Formula	Space group	System	Functional	Remark	Theoretical E_gap [eV]	experiment
Ga2TeSe	-	atomically thin sheet	PBE	-	1.23	-
orthorhombic GaScN2	Pmn21	(100) facet, thickness t = 10.0 Å	AM05	-	2.65	-
tetragonal Al2InAsSb2	I-4m2	-	PBEsol+D3(BJ)	-	0.42	-
orthorhombic GeSiO4	Cmmm	(010) facet, thickness t = 15.3 Å	LDA	-	2.29	-
monoclinic Hg4SeTe2S	Pm	-	r2SCAN	-	0.00	-
tetragonal WGeSi	I4mm	(100) facet, thickness t = 8.1 Å	optB88-vdW	-	0.00	-
orthorhombic Ga3NAs2	Imm2	-	r2SCAN	-	0.00	-
monoclinic ZnMgLi4SiGeO8	Pm	-	HSE06	-	5.72	-
monoclinic VNbO5	Cm	-	PBEsol0	-	3.87	-
orthorhombic TiZrSrBaO6	Pmmm	-	PBE	-	2.26	-
rhombohedral NbTaLi2O6	R-3	(11-20) facet, thickness t = 7.8 Å	HSE06@PBE	-	4.60	-
trigonal GaAl2In3Cu6O12	P-31m	-	BLYP	-	0.44	-
tetragonal KNaH2	P4/mmm	-	HSE06	-	3.49	-
monoclinic GeSi2N4	P21/m	-	HSE06	-	5.14	-
SiGe	Pm	-	r2SCAN	-	0.68	Si0.5Ge0.5 (alloy, amorphous): optical gap = 1.43 eV (film, hydrogenated a-Si,Ge:H, about 50 at.% Ge, magnetron sputtered, Tauc plot)
alumotantite (TaAlO4)	-	-	PBEsol	-	3.25	-
tetragonal CdSrSi3	I4mm	(100) facet, thickness t = 9.3 Å	revPBE+D3(BJ)	-	0.00	-
CsCNS	-	(100) thin film, ~8 Å thick	HSE06@PBE	-	4.98	-
TaPO5	P4/nmm	-	HSE06@PBE	-	5.66	-
1T-TiSe2	-	atomically thin sheet, 1 ML	WC	-	0.00	TiSe2 (single layer, (1x1) normal phase, P-3m1): band gap = 0.1 eV (monolayer, film, 300 K, ARPES)
In2Ga2P3As	Cm	-	PBE	doubtful: the gap is so narrow that the bands may be crossed or inverted	0.04	-
trigonal SnSi3	P3	-	HSE06@PBE	-	0.80	-
tetragonal CaCsBrCl2	P4/mmm	-	HSE06	-	6.16	-
tetragonal ZnMgF4	P-421m	(100) facet, thickness t = 9.5 Å	PBE	-	4.54	-
tetragonal SnPbO2	P4/nmm	-	PBE0@PBE	-	1.67	-
trigonal GaIn2P3	P3m1	(11-20) facet, thickness t = 6.1 Å	HSE06@PBE	-	1.17	-
monoclinic ZrHfO4	Pc	(010) facet, thickness t = 10.1 Å	HSE06@PBE	-	5.26	-
orthorhombic Bi2CdO6	Pmn21	-	SCAN	-	0.24	-
low quartz (SiO2)	-	-	HSEsol	-	7.49	band gap = 8.6 eV (XPS valence edge plus core-level electron energy loss onset)
sinoite (Si2N2O)	-	(010) facet, thickness t = 11.1 Å	MS2	-	3.41	-
cubic antiperovskite Ca3NAs	-	-	HSE06@PBE	-	1.78	-
rhombohedral NbTaLiNaS6	R3	-	PBEsol	-	1.18	-